Computed values

ordered Hf0.2Zr0.8Zn in P4/mmm
functional: GGA-PBEsol
remark: without LO-TO splitting
maximum zone-center phonon frequency (no LO-TO splitting): 199 cm^-1

CdI2 in R-3m, sheet, 3 layers
functional: r2SCAN+D3(BJ)-ATM
calculated lowest direct bandgap: 2.967 eV
experiment: CdI2 (P63mc): smallest direct gap = 3.8 eV (at an unstated temperature, by optical reflectivity, on a single crystal)

CaRuGa2 in Pnma, (100) surface, 7.3 Å film
functional: HSE06
remark: doubtful
calculated lowest direct bandgap: 0.211 eV

YNi4Sb2 in P4_2/mnm
functional: OFR2
DOS within ~0.4 eV of E_F: 0.798 states/eV per atom

BaSrMgSi2O7 in P2_1
functional: GGA-PBEsol
electron effective mass: 0.44 m₀

Sc8As3Te4S in R-3m, neutral hydrogen interstitial defect (H_i), 32-atom cell, from the pure elements
functional: PET-MAD-S 1.6 (machine-learned potential)
E_form: 0.43 eV

FrAuCl3 in I4/mmm, sulfur at the chlorine position (S_Cl) (site 1 of 2), 1 in 24
functional: r2SCAN+D3(BJ)-ATM
remark: doubtful: it includes the strain energy of another functional's geometry
substitutional energy: 2.39 eV

Mg4La2PtPd in Amm2, (010) slab, 6.4 Å film
functional: r²SCAN
surface energy: 1.01 J m⁻²

Bi2Te3-type In2Te3, sheet, 2 layers
functional: r²SCAN
DOS within ~0.2 eV of E_F: 0.315 states/eV per atom

KCoCl3 in P6_3/mmc, (10-10) slab, 11.8 Å film
functional: r²SCAN
highest spin moment of any atom: 2.626 μ_B

K2ZnTe2 in C2/c, neutral Zn vacancy, 30-atom cell, from the pure elements
functional: r²SCAN
E_form: 2.78 eV

HfGeO4 in I41/a, W substituting for Ge, 1 in 4
functional: GGA-PBEsol
total spin magnetic moment of the cell: 2 μ_B
highest spin moment of any atom: 0.894 μ_B

MgZrO3 in R-3, (11-20) slab, 8.0 Å film
functional: r2SCAN+SOC
calculated band-gap energy: 4.12 eV

MgLa2VO6 in R-3
functional: r²SCAN
highest spin moment of any atom: 0.832 μ_B

Hf4FePt in P4/mcc
functional: r²SCAN
DOS within ~0.4 eV of E_F: 0.935 states/eV per atom

Ba2Pt6GaGe in R-3m, potassium at the barium position (K_Ba), 1 in 6
functional: HSE06
substitutional energy: 1.89 eV